{"compound": "C8H18P2O4", "space_group": "C2/m", "method": "rVV10", "remark": "doubtful", "average electron effective mass [m_e]": 3.11}
{"compound": "Pt3Mo", "space_group": "Pm-3m, No. 221", "system": "+1.5% biaxial strain parallel to (001), zero out-of-plane strain", "method": "HSE06", "theoretical E_gap [eV]": 0.00}
{"compound": "Al5Ni2Co2Pt", "space_group": "R3m, No. 160", "method": "PBEsol+DMFT", "largest paramagnetic-state d-shell local moment at long times [μB]": 0.376, "largest equal-time local magnetic moment of any d shell [μB]": 1.355, "m*/m_band": 1.483}
{"compound": "B2 InTe", "system": "external pressure of 3 GPa", "method": "PET-OMAD-S (machine-learned potential)", "volume [A^3/atom]": 25.6, "experiment": "InTe (Fm-3m) at ambient pressure: volume = 29.22 Å³/atom (diffraction)"}
{"compound": "Cr3C2", "space_group": "Cmcm", "method": "r2SCAN", "theoretical E_gap [eV]": 0.00, "experiment": "Cr3C2 (Pnma): band gap = 0 eV (metallic, no gap)"}
{"compound": "WIr2", "space_group": "C2/m", "system": "on the lattice of WCo2", "method": "PBEsol", "mean density of states in a window of roughly ±0.2 eV centred on EF [states/eV per atom]": 0.604}
{"compound": "Zn4MgSSe4", "space_group": "R3m, No. 160", "method": "r2SCAN", "volume [A^3/atom]": 22.7}
{"compound": "Sb2OS2", "space_group": "C2/m", "method": "LDA", "average electron effective mass [m_e]": 0.37}
{"compound": "Zn2Hg3S5", "space_group": "R3m, No. 160", "method": "r2SCAN", "formation energy [eV atom⁻¹]": -0.47}
{"compound": "Al5P2As3", "space_group": "I-4m2, No. 119", "system": "external pressure of 4 GPa", "method": "r2SCAN", "volume [A^3/atom]": 20.9}
{"compound": "GaAuPdPt", "space_group": "P4mm, No. 99", "method": "PET-OMAD-S (machine-learned potential)", "GH [GPa]": 46.34, "modulus of elasticity (Hill average) [GPa]": 128.1, "C11 [GPa]": 243.5, "C12 [GPa]": 140.6, "C13 [GPa]": 159.6, "C33 [GPa]": 216.6}
{"compound": "Al2Co2Ir2ReHf", "space_group": "P-4m2, No. 115", "method": "r2SCAN", "mean density of states in a window of roughly ±0.2 eV centred on EF [states/eV per atom]": 0.588, "degree of spin polarisation around EF [%]": 16.03, "maximum local spin moment [μB]": 0.992}